Simulation summary

r2SCAN+rVV10 predicts that CdZnGa3As3Se2 [C2] has a magnetic moment of 0.0 μ_B/atom. r²SCAN gives gallium(III) arsenide (GaAs) [Pnnm] a ρ of 5.20 g/cm3, an energy relative to competing phases of 39 meV atom⁻¹ and a cohesive energy of 3.27 eV atom⁻¹. In experiments on GaAs (F-43m), the cohesive energy is 146 kcal/mol. In experiments on GaAs (zincblende, F-43m), the density is 5.32 g/cm³ (300 K). r²SCAN predicts that PaCo4In [F-43m] has a ρ of 10.98 g/cm3, an energy relative to competing phases of 64 meV atom⁻¹, a cohesive energy of 4.70 eV atom⁻¹ and a total DOS at the Fermi energy of 0.47 per eV per atom. r²SCAN predicts that MnP-type nickel monosilicide has a ΔHf of -0.5 eV atom⁻¹. Measurements on it find a formation enthalpy of -86.3 kJ/mol, or -0.447 eV/atom. r²SCAN gives Li8Hf7N12 [C2/m] an energy relative to competing phases of 21 meV atom⁻¹. r²SCAN gives Ac3AlN [Pm-3m] a magnetic moment of 0.0 μ_B/atom. r2SCAN+rVV10 predicts that Ag2Te2S(10-1) [C2/m] (remark: perhaps lowered by a distortion) has a surface energy of 0.3 J/m2. r²SCAN predicts that TiTa2C3 [I4/mmm] has a ρ of 11.40 g/cm3, a cohesive energy of 8.08 eV atom⁻¹ and a total DOS at the Fermi energy of 0.308 per eV per atom. r²SCAN predicts that TcPt4 [I4/m] has a ΔHf of -0.1 eV atom⁻¹. r²SCAN predicts that MgCdZn3O5(110) [Pna21] has a surface energy of 1.1 J/m2. r²SCAN predicts that TiCoP [Pnma] has a ρ of 6.36 g/cm3, an energy relative to competing phases of -153 meV atom⁻¹, a cohesive energy of 5.40 eV atom⁻¹ and a total DOS at the Fermi energy of 0.17 per eV per atom. r2SCAN+rVV10 predicts that Ge2NbF9(01-12) [P-3c1] has a surface energy of 0.2 J/m2. HSE predicts that HfW2O2Se4 [P-3m1] has a theoretical direct band gap of 2.12 eV and a theoretical electronic band gap Eg with SOC included of 1.64 eV. r2SCAN+rVV10 gives LiMgSb(10-10) [P63mc] a surface energy of 0.6 J/m2. r²SCAN gives Cs2K2ZnAl3Si4 [Cmm2] a ρ of 2.93 g/cm3, a cohesive energy of 2.92 eV atom⁻¹ and a total DOS at the Fermi energy of 0.176 per eV per atom. r²SCAN predicts that KNa2AuO2 [Pnnm] has a compression modulus of 37 GPa. r2SCAN+rVV10 predicts that Ba3Ni2C6 [R-3m] has a magnetic moment of 0.0 μ_B/atom. r2SCAN+rVV10 predicts that La5Sn3Se [P63/mcm] has an average volume per atom of 32 A^3/atom. r2SCAN+rVV10 gives In2SeS [P3m1] a ρ of 4.39 g/cm3, an energy relative to competing phases of 158 meV atom⁻¹ and a cohesive energy of 3.28 eV atom⁻¹. r²SCAN gives Sr5In4 [Pnma] a ρ of 4.28 g/cm3, an energy relative to competing phases of 51 meV atom⁻¹, a cohesive energy of 2.53 eV atom⁻¹ and a total DOS at the Fermi energy of 0.59 per eV per atom. r²SCAN gives Os2B3 [P-6m2] a compression modulus of 355 GPa. When Os2B3 (P63/mmc) is measured, the bulk modulus is 396 GPa (equation of state). r²SCAN predicts that NiInSn2 [Cmce] has an average volume per atom of 21 A^3/atom. r²SCAN predicts that NiSn [P6/mmm] has a theoretical bandgap of 0.0 eV. r2SCAN+rVV10 gives Zn4In3GaAs4Te4 [Cm] an ionisation energy of a hydrogen-like donor of 5.6 meV, an orbit radius of a donor electron in the hydrogenic model of 101.9 angstrom and a static permittivity εs in the screened Coulomb potential of a point charge of 12.7. r²SCAN gives NaTa6Ga2C5 [P3m1] a ρ of 11.44 g/cm3, an energy relative to competing phases of 83 meV atom⁻¹, a cohesive energy of 7.14 eV atom⁻¹ and a total DOS at the Fermi energy of 0.34 per eV per atom. r²SCAN predicts that Mn4GeS8 [F222] has a magnetic moment of 0.0 μ_B/atom. r2SCANh gives Zn3Be12GeSe16 [I-43m] a theoretical electronic band gap Eg with SOC included of 1.81 eV, a ρ of 4.50 g/cm3 and an energy relative to competing phases of 88 meV atom⁻¹. r2SCAN+rVV10 gives Mg3Cd(O2)F6(01-12) [R-3] a surface energy of 0.9 J/m2. r²SCAN gives Fe3(BO3)2 [Pnnm] a ΔHf of -1.9 eV atom⁻¹. r2SCAN+rVV10 gives RbSiF5 [C2] an average volume per atom of 18 A^3/atom. HSEsol predicts that LiNiSb [F-43m] has a magnetic moment of 0.0 μ_B/atom. r2SCAN+U gives LiMg7GeV15O32 [Cm] a shear modulus μ of 72 GPa and a Young's modulus of elasticity of 188 GPa.